compound & symmetry & system & theory & remark & result & measured \\
\hline
rhombohedral ordered Mg$_{0.5}$Zn$_{0.5}$SiO$_3$ & R$\bar{3}$ & - & r2SCAN+rVV10 & - & frequency of the lowest Γ-point optical mode 60 cm^-1; frequency of the highest optical mode at the Γ point (LO–TO splitting included) 1134 cm^-1 & - \\
monoclinic AuScGeTe$_3$ & Cm & no spin & r2SCAN+rVV10 & - & E$_{form}$ -0.53 eV per atom & - \\
cubic RbGeCl$_3$ & P2$_1$3 & - & r2SCAN & - & net magnetization 0.00 μ_B/atom & - \\
tetragonal CdGa$_2$Te$_4$ & I$\bar{4}$2m & - & HSE06 & - & calculated band gap 1.23 eV & - \\
cubic double perovskite Sr$_2$AlSbO$_6$ & - & - & r2SCAN & - & m*$_{DOS}$,e 0.33 m₀; effective electron mass m$_n$* in the direction of lowest mass 0.34 m₀; largest principal value of the conduction-band effective mass tensor 0.34 m₀; energy separation to the next conduction band at the CBM 2.94 eV; valence-band DOS effective mass 4.86 m₀; hole effective mass in the lightest direction 1.71 m₀ & - \\
CsCo2TaSe6 & Cm & - & r2SCAN & - & V/N 27.8 A^3/atom & - \\
RbGaAl2Te5 & Cm & - & the learned potential PET-MAD, at its own relaxed structure and not DFT's & - & volume after relaxation with a machine learning potential 34.98 A^3/atom; MLFF-predicted E$_{form}$ after MLFF relaxation -0.695 eV per atom; ΔE$_{MLIP}$ vs. competing phases (all phases MLIP-relaxed) 29 meV atom⁻¹ & - \\
rhombohedral AgScSe$_2$ & R$\bar{3}$m & - & HSE06 & - & calculated E$_g$ (direct) 2.50 eV & - \\
tetragonal Ca$_2$NiIrN$_2$ & P4$_2$/mnm & - & r2SCAN+rVV10 & - & width of the photon-energy interval showing hyperbolic behaviour 0.22 eV; CIE 1976 a,b chroma 7; CIELAB L* 71; CIE a* 1; colour coordinate b* 7; lowest of the three principal plasma energies 1.67 eV & - \\
monoclinic Ho$_2$ZnTiO$_6$ & P2$_1$/m & - & HSE06 & 4f levels left out & calculated E$_g$ (direct) 4.07 eV & - \\
scheelite-type SmAsO$_4$ & - & - & r2SCAN & without LO-TO splitting & maximum zone-center phonon frequency (no LO-TO splitting) 833 cm^-1 & SmAsO4 (I41/amd): highest zone-centre phonon = 879 cm⁻¹ (polarised Raman) \\
Ba2Ni3P3H & P4/mmm & - & r2SCAN & - & V/N 18.4 A^3/atom & - \\
tetragonal Ac$_2$Th$_2$O$_6$Te & P4/nmm & - & r2SCAN & or more & largest principal value of the conduction-band effective mass tensor 50 m₀; hole effective mass in the heaviest direction 50 m₀ & - \\
cubic ReSeS & F$\bar{4}$3m & - & r2SCAN & - & theoretical density 8.66 g/cm^3; decomposition energy ΔE$_d$ (compound minus competing phases) 7 meV atom⁻¹; cohesive energy 4.91 eV per atom & - \\
cubic HfMoSi & F$\bar{4}$3m & wavelength: 633, thickness: 10 & PBE & - & lowest of the three principal plasma energies 4.72 eV; reflectance R at λ = 633 nm 61 %; negative of the ratio of the real to the imaginary part of the permittivity at 633 nm 0.29; CIELAB L* 80; CIE a* 4; colour coordinate b* -7 & - \\
3R-ZrCl$_2$ & R3m & temperature: 600, carriers: holes, doping: 20 & strained cells' stresses (r2SCAN+rVV10) & - & longitudinal (P-wave) modulus fed into AMSET 74 GPa & - \\